Simulation summary

NaIn2 in Fd-3m | DFT (r2SCAN) (remark: without LO-TO splitting) | highest Γ-point phonon frequency: 187 1/cm
hcp Mg in P63/mmc, +1.5% biaxial strain in the (0001) plane | PBE+D3 (remark: without LO-TO splitting) | highest Γ-point phonon frequency: 259 1/cm [experiment: unstrained Mg (hcp, P63/mmc): highest zone-centre phonon = 7.23 THz (290 K, Γ3+ mode, from force-constant fit to measured phonon data)]
LiBPbO4 in I-4, on the lattice of LiBGeO4 | DFT-PBEsol (remark: without LO-TO splitting) | highest Γ-point phonon frequency: 1009 1/cm
CoCuAl3 in P3m1 | DFT-PBEsol (remark: without LO-TO splitting) | highest Γ-point phonon frequency: 386 1/cm
HfO2 in P3_221 | DFT-PBEsol (remark: doubtful; without LO-TO splitting) | highest Γ-point phonon frequency: 953 1/cm [experiment: HfO2 (P21/c): highest zone-centre phonon = 773 cm⁻¹ (Raman scattering)]
WTaNb2C4 in P4/mmm | DFT (r2SCAN) (remark: without LO-TO splitting) | highest Γ-point phonon frequency: 605 1/cm
BN in F-43m, at 5 GPa | DFT-PBEsol (remark: without LO-TO splitting) | highest Γ-point phonon frequency: 1063 1/cm [experiment: BN (zinc blende (cubic), F-43m) at ambient pressure: highest zone-centre phonon = 1056 cm⁻¹ (Raman scattering)]
RhCuAl2 in P4/mmm | DFT (LDA) (remark: without LO-TO splitting) | highest Γ-point phonon frequency: 378 1/cm
antifluorite Mg2Sn in Fm-3m, at a pressure of 1.5 GPa | PET-OMAD-S (machine-learned potential) (remark: without LO-TO splitting) | highest Γ-point phonon frequency: 220 1/cm [experiment: Mg2Sn (antifluorite, Fm-3m) at ambient pressure: highest zone-centre phonon = 221 cm⁻¹ (ceramic, 300 K, Raman spectroscopy)]
NbCu in P6_3/mmc | DFT-PBEsol (remark: without LO-TO splitting) | highest Γ-point phonon frequency: 338 1/cm
LiHgAs in F-43m | DFT-PBEsol (remark: without LO-TO splitting) | highest Γ-point phonon frequency: 241 1/cm
GaAl2AsN4 in I-42m | PET-MAD-S 1.6 (machine-learned potential) (remark: without LO-TO splitting) | highest Γ-point phonon frequency: 661 1/cm
ScGaAl2N4 in I-4 | DFT-PBEsol (remark: without LO-TO splitting) | highest Γ-point phonon frequency: 678 1/cm
wurtzite ZnS in P6_3mc, ε_biax = +1.5% in the (0001) plane | DFT-PBEsol (remark: without LO-TO splitting) | highest Γ-point phonon frequency: 334 1/cm [experiment: unstrained ZnS (F-43m): highest zone-centre phonon = 278 cm⁻¹ (at 16 K, by Raman scattering)]
rhombohedral BaTiO3, -1.5% strain applied along the [0001] axis | DFT-PBEsol (remark: without LO-TO splitting) | highest Γ-point phonon frequency: 497 1/cm [experiment: unstrained BaTiO3 (R3m): highest zone-centre phonon = 522 cm⁻¹ (single crystal, Raman scattering)]
InCu2Sn in P-6m2 | PET-OMat-S (machine-learned potential) (remark: without LO-TO splitting) | highest Γ-point phonon frequency: 222 1/cm
half-Heusler MgNiSb in F-43m | DFT (LDA) (remark: without LO-TO splitting) | highest Γ-point phonon frequency: 263 1/cm
TiW3Al2C2 in P3m1 | DFT (r2SCAN) (remark: without LO-TO splitting) | highest Γ-point phonon frequency: 690 1/cm
TiHfCAs in P4/mmm | DFT (r2SCAN) (remark: without LO-TO splitting) | highest Γ-point phonon frequency: 474 1/cm
AlYO3 in P3m1 | DFT-PBEsol (remark: without LO-TO splitting) | highest Γ-point phonon frequency: 730 1/cm
Ta2WN3 in P-62m | MACE-MPA-0 (machine-learned potential) (remark: without LO-TO splitting) | highest Γ-point phonon frequency: 490 1/cm
SiTi3N2 in Amm2 | PET-OMat-S (machine-learned potential) (remark: without LO-TO splitting) | highest Γ-point phonon frequency: 662 1/cm
Li8SnO6 in R-3 | DFT-PBEsol (remark: without LO-TO splitting) | highest Γ-point phonon frequency: 633 1/cm
antiperovskite K3BrO | DFT-PBEsol (remark: without LO-TO splitting) | highest Γ-point phonon frequency: 246 1/cm